DFT results

- CsIO3 (R3m): DFT (r2SCAN) volume per atom 20.6 Å3/atom; vs measured: volume = 20.37 Å³/atom (296 K, diffraction)
- Al24SnGe4TcO48 (Cm): DFT (r2SCAN) ΔEf -2.93 eV per atom